Crystal  Space group  Case  Theory  Calculated E_gap [eV]  lab value
C₆H₁₄Te₅  C2  pressure: 3 GPa  HSE12s  2.76  -
Al₅GaAs₄Sb₂  P3m1  applied [0001]–[11̄00] shear of +5.4%  HSEsol  0.53  -
Cu₂NiIr  C2/m  -2% (100) biaxial strain  hybrid DFT (HSE06)  0.00  -
FeUS₃  Cmcm  uniaxial [001] strain of +1.6%  OFR2  0.00  -
Bi6O8Se  R-3  -  GW (G0W0@HSE06)  3.06  -
Ga₄Ag₃PdBa₂  P4̄m2  -  HSE12s  0.00  -
Ga₄InCu₂  C2/m  -3% (100) biaxial strain  vdW-DF-cx  0.00  -
germanium disulfide  I4̄2d  uniaxial [001] strain of +3%  RS-DDH  4.08  unstrained GeS2 (amorphous): optical gap 3.15 eV
C₅H₉Br₄Hg₂NO₂  P1  -  r2SCAN+D3(BJ)  3.21  -
tin disulfide  R3̄m  +1.5% (101̄0) biaxial strain  HSE06+D3(BJ)  2.18  unstrained SnS2 (P-3m1): band gap 2.31 eV
α-SnO  P4/nmm  -  HSE06+D3(BJ)  0.00  band gap 0.7 eV
Al₂CdGeO₆  P3̄m1  -  r2SCAN+D3(BJ)  0.00  -